Compound; Space group; Case; expt.; Method; Remark; V/N [A^3/atom]
BBr3; P63/m; at 1 GPa; BBr3 (P63/m) at ambient pressure: volume = 30.65 Å³/atom (diffraction); HSE06+D3; -; 29.6
Ga₃P₃Te₄Se₂; P1̄; -; -; LDA; -; 22.2
ordered GaP₀.₇₅As₀.₂₅; P4̄3m; -; -; PBEsol+D3(BJ); -; 20.7
CaRbCsCl₄; I4mm; biaxially strained by +1.2% in the (001) plane; -; LDA; -; 31.8
In₂GeS; I4̄2d; -; -; HISS+SOC; -; 27.2
KTlS; P3m1; -; -; LDA; -; 29.0
TiPtAl; P63/mmc; -; -; HSE06; -; 15.2
AgZr₂Sc₂; I4/mmm; -; -; BEEF-vdW; -; 22.4
LaAgO₂; R3̄m; -; -; PET-MAD-S 1.6 (machine-learned potential); -; 19.3
RhBaSiGe₂; Fmm2; -; -; r2SCAN; -; 20.6
L12 FePt3; Pm-3m; -1.5% uniaxial strain along [110]; unstrained FePt3 (Pm-3m): volume = 14.42 Å³/atom (diffraction); r2SCAN; not the ground state; 14.6
Ga₂SrO₄; Pnma; -; Ga2SrO4 (P21/c): volume = 14.42 Å³/atom (diffraction); r2SCAN; -; 11.0
WCo2Al3; P4/mmm; -; -; MS-PBEl; -; 12.7
BaO₄IBr; Aea2; -; -; SevenNet-l3i5 (machine-learned potential); -; 23.2
PN₂F₅; P1; under an applied pressure of 1.5 GPa; -; SevenNet-l3i5+D3(BJ) (machine-learned potential); doubtful: it relaxed to a cell whose proportions differ from the given one's by over 8%; 15.5
WC-type HfS; P-6m2; -; -; MACE-MPA-0 (machine-learned potential); -; 17.2